Computed values

| Crystal | Space group | System | Method | Remark | Result | experimental value |
|---|---|---|---|---|---|---|
| Au2AgCuIn (11-20) | #160 | 7.4 Å slab | PBEsol | doubtful | density of states within about 0.2 eV of the Fermi level 0.343 states/eV per atom | - |
| kesterite-type Cu2ZnGeS4 | - | - | HSE06 | - | theoretical widest gap near the Fermi level 1.953 eV; theoretical gap between filled and empty levels 1.953 eV | band gap = 2.11 eV (10 K, optical transmission) |
| SrMnAsO6 | P312 | - | r²SCAN | - | density of states within about 0.4 eV of the Fermi level 0.287 states/eV per atom; spin polarisation near the Fermi level 96.84 %; largest spin moment on one atom 2.219 μB | - |
| Mo2S3Se | Pmc21 | neutral S vacancy (site 2 of 3), 24-atom cell, from the pure elements | r²SCAN | doubtful: it includes the strain energy of another functional's geometry | defect formation energy 3.10 eV | - |
| Ca2InGaPN | #44 | - | PBEsol | - | energy of formation -0.64 eV per atom | - |
| Mg4Ag2Cu | #166 | Ca(Mg) center (11-fold site), 1 in every 16 substituted | r²SCAN | - | lattice constant a 4.599 Å; lattice constant c 22.37 Å; mean distance from the doped site to its 11 nearest neighbours 3.168 Å; change in volume per atom 2.711 % | - |
| SiSTe | #2 | Sb(Si) center, 1 in every 12 substituted | rev-vdW-DF2 | - | lattice constant a 6.736 Å; lattice constant b 7.443 Å; lattice constant c 7.665 Å; mean distance from the doped site to its 2 nearest neighbours 2.619 Å; change in volume per atom 0.046 % | - |
| 4H-Ge | - | Ir(Ge) center (site 2 of 2), 1 in every 32 substituted | HSE06 | doubtful: it includes the strain energy of another functional's geometry | substitution energy 0.91 eV | - |
| MgYPd | P-62m | - | PBEsol | - | density of states within about 0.2 eV of the Fermi level 0.780 states/eV per atom | - |
| Sc2SbBi | P63/mmc | P substituting for Sb, 12.5% P | HSE06 | - | density of states within about 0.4 eV of the Fermi level 0.145 states/eV per atom | - |
| ordered Mg0.5Cd0.5O (010) | #59 | 9.0 Å slab | r2SCAN+D3(BJ) | - | surface energy 1.04 J/m² | - |
| LaSeS | #8 | - | HSE06 | - | mean distance from Se to its nearest neighbour 2.575 Å; mean distance from S to its nearest neighbour 2.529 Å | - |
| ScTaO4 | #31 | F(O) center (site 2 of 4), 1 in every 16 substituted | PBEsol | - | theoretical widest gap near the Fermi level 4.075 eV; theoretical gap between filled and empty levels 0.000 eV | - |
| CoSi4 | P3121 | neutral Si vacancy (site 2 of 3), 30-atom cell | optPBE-vdW | doubtful: the average over energy may be far from the value at the Fermi level itself, and can even change the other way | density of states within about 0.4 eV of the Fermi level 0.280 states/eV per atom | - |
| ordered SrSbO2Br0.5Cl0.5 | #6 | - | HSE06 | - | mean distance from Sb to its 4 nearest neighbours 2.111 Å | - |
| TiMnPtAl | #216 | vanadium-on-Ti substitution, 1 in every 8 substituted | r²SCAN | - | lattice constant a 6.006 Å; mean distance from the doped site to its 8 nearest neighbours 2.569 Å; change in volume per atom -0.435 % | - |
| FrKAu4P2 | #119 | Cu(Au) center, 1 in every 16 substituted | PBEsol | - | substitution energy 0.33 eV | - |
| HfSnO4 | #13 | - | HSE06 | - | lattice constant a 4.825 Å; lattice constant b 5.736 Å; lattice constant c 5.233 Å; density 8.286 g/cm³; mean distance to the nearest neighbour 2.040 Å; β of the conventional cell 91.13 ° | - |
| AlB3N4 (11-20) | #160 | 5.4 Å slab | HSE12 | - | theoretical band gap 4.86 eV | - |
| Zr5Pb3P | #193 | O(P) center, 1 in every 4 substituted | MS1 | doubtful: it includes the strain energy of another functional's geometry | substitution energy -1.54 eV | - |
| In5S7 | C2/m | neutral In vacancy (site 3 of 3), 36-atom cell, S-rich | PBEsol | - | defect formation energy -0.40 eV | - |
| RuPt8 (110) | #139 | 5.9 Å slab | r2SCAN+SOC | - | density of states within about 0.2 eV of the Fermi level 1.452 states/eV per atom | - |
| ordered In0.125Ga0.875P0.625As0.375 | #6 | - | r²SCAN | - | theoretical widest gap near the Fermi level 1.341 eV; theoretical gap between filled and empty levels 1.341 eV | - |
| kesterite Cu2ZnGeTe4 | - | Ni(Zn) center, 1 in every 4 substituted | LDA | doubtful: the moment doesn't fit the electron count, so bands are partly filled on this k-mesh | theoretical gap between filled and empty levels 0.000 eV | - |
| Cs2ZrCl4Br2 (001) | #12 | 12.2 Å slab | HSE06 | - | surface energy 0.03 J/m² | - |
| Ba2ScHfO6 | #225 | O(i)× center, 30-atom supercell, elemental reference states | PBEsol | - | defect formation energy 0.69 eV | - |
| InGaAlN3 | #9 | Cd(In) center, 1 in every 6 substituted | LDA | doubtful: the moment doesn't fit the electron count, so bands are partly filled on this k-mesh | theoretical widest gap near the Fermi level 1.622 eV; theoretical gap between filled and empty levels 0.000 eV | - |
| Ti3Ru3Ni2Al2 (010) | #38 | 4.1 Å slab | r2SCAN+rVV10 | - | surface energy 2.51 J/m² | - |
| Sr2Mg2Sb3 | #2 | Vac(Sr)× center (11-fold site), 28-atom supercell, elemental reference states | PBEsol | - | defect formation energy 3.95 eV | - |
| LaPt | Fm-3m | (110) surface, 12.6 Å film | r²SCAN | - | surface energy 1.07 J/m² | - |
| Ti2Pt2Pd | P4/mbm | - | r²SCAN | - | energy of formation -0.86 eV per atom | - |
| BaSrPtZn | #160 | Sr(Pt)× center, calculated in a cell of 28 atoms | r²SCAN | - | density of states within about 0.4 eV of the Fermi level 0.778 states/eV per atom | - |